First-principles data

Within r2SCAN+U, Na2Mn2Si2O7 [P21/c] is found to have a calculated smallest direct band-gap energy E<sub>g</sub>,dir of 2.92 eV.

monoclinic CsS<sub>4</sub>Ta [#4] was studied in HSE06 hybrid DFT, where its calculated smallest direct band-gap energy E<sub>g</sub>,dir equals 2.22 eV, its density equals 3.55 g cm⁻³ and its energy above the convex hull of competing phases equals 77 meV atom⁻¹.

Within HSE06 hybrid DFT, rhombohedral AlBe<sub>4</sub>NO<sub>4</sub> [#166] is found to have a calculated smallest direct band-gap energy E<sub>g</sub>,dir of 7.04 eV.

lithium aluminum diselenide [I-42d, No. 122] was studied in HSEsol, where its calculated smallest direct band-gap energy E<sub>g</sub>,dir equals 3.80 eV, its calculated E<sub>g</sub>^SOC equals 3.70 eV, its density equals 3.51 g cm⁻³ and its energy above the convex hull of competing phases equals -75 meV atom⁻¹. As measured, LiAlSe2 (Pna21) has a band gap of 3.6 eV (powder, optical band gap).

tetragonal Cu<sub>2</sub>GeO<sub>4</sub> [#88] was studied in r2SCAN+U, where its calculated smallest direct band-gap energy E<sub>g</sub>,dir equals 1.96 eV and its calculated E<sub>g</sub>^SOC equals 1.90 eV.

Within HSE06 hybrid DFT, orthorhombic GeS<sub>2</sub> [#22] is found to have a calculated smallest direct band-gap energy E<sub>g</sub>,dir of 3.75 eV, a density of 1.40 g cm⁻³ and an energy above the convex hull of competing phases of 31 meV atom⁻¹. In the lab, GeS2 (orthorhombic, Fdd2) shows a density of 2.94 g/cm³ (287 K).

Within HSE06 hybrid DFT, rhombohedral Ca<sub>4</sub>O<sub>14</sub>Ru<sub>3</sub>Sb [#166] is found to have a calculated smallest direct band-gap energy E<sub>g</sub>,dir of 0.88 eV.

Tl7InO12 [R-3] was studied in HSE06 hybrid DFT, where its calculated smallest direct band-gap energy E<sub>g</sub>,dir equals 0.50 eV.